formula & space group & system & method & V/N [A^3/atom] & observed \\
\hline
CGe$_{7}$ & Amm2, orthorhombic & - & SOGGA & 19.6 & - \\
C$_{4}$Ge$_{2}$Pb$_{5}$Sn & P1, triclinic & - & PET-MAD-S 1.6 (machine-learned potential) & 22.0 & - \\
Cs4Zn4AsP3 & Imm2 & - & DFT-HSE06 & 29.4 & - \\
CaMn$_{2}$Sn$_{2}$ & I4/mmm, tetragonal & - & DFT (LDA) & 20.6 & - \\
D019 GeMn$_{3}$ & - & -1.2% biaxial strain in the (11-20) plane & DFT-PBEsol & 11.4 & - \\
GeSi$_{2}$ & P3m1, trigonal & - & PET-OMat-S (machine-learned potential) & 21.4 & - \\
As$_{2}$Ca$_{3}$ & P$\bar{3}$m1, trigonal & - & DFT-PBEsol & 27.1 & - \\
CuPt$_{5}$Zn$_{2}$ & I4/mmm, tetragonal & - & PET-OMAD-S (machine-learned potential) & 14.1 & - \\
Ti4Cu3Hg & I4/mmm & - & DFT-HSE06 & 15.3 & - \\
BaPtSn$_{3}$ & I4mm, tetragonal & - & mBEEF & 26.7 & - \\
CuNiSb$_{2}$ & P$\bar{3}$m1, trigonal & - & PET-OMat-S (machine-learned potential) & 18.7 & volume = 18.26 Å³/atom (diffraction) \\
Cl$_{6}$NiPt & R$\bar{3}$, rhombohedral & - & DFT-PBEsol & 19.7 & - \\